Computed values

Within DFT (PBE), HoCoCd2Ga3 (P-4m2) (+3% biaxial strain in the (001) plane) is found to have an average volume per atom of 20 Å³ per atom. Within PBE+D3(BJ), TiPtTe4 (P2/m) (at 4 GPa) is found to have a density of states N(E) averaged over approximately EF ± 0.2 eV of 0.598 states/eV per atom, a spin polarisation near the Fermi level of 11.10 % and a largest atomic spin magnetic moment of 0.114 μB. Sc2Os3Co2C4 (Pbam) was studied in DFT (PBE), where its average volume per atom equals 12 Å³ per atom. rock-salt strontium monotelluride (Fm-3m) was studied in rSCAN, where its average volume per atom equals 38 Å³ per atom. Measurements on Ag (Fm-3m) find a shear modulus of 30.3 GPa (fcc), a Young's modulus of 75.8 GPa (fcc, average), a C11 of 124 GPa (single crystal, 300 K), a C12 of 93 GPa (cubic, single crystal, 298 K, adiabatic), a C44 of 45.4 GPa (fcc, single crystal, 298 K, adiabatic) and a Poisson's ratio of 0.37 (fcc, annealed). Within GFN1-xTB (tight binding), Ag (Fm-3m) is found to have a G_Hill of 22.04 GPa, a Hill-averaged Young's modulus of 62.08 GPa, a C11 of 131.3 GPa, a C12 of 103.7 GPa, a C44 of 30.15 GPa and a Voigt-Reuss-Hill Poisson ratio ν_VRH of 0.408. MgVO3 (Cmcm) was studied in PBE0, where its largest atomic spin magnetic moment equals 1.019 μB. Within PET-OMat-S (machine-learned potential), PbTiN2 (R-3m) is found to have an enthalpy of formation of -0.4 eV per atom. Within MACE-MPA-0 (machine-learned potential), Sn5Ge7 (C2) is found to have an average volume per atom of 26 Å³ per atom.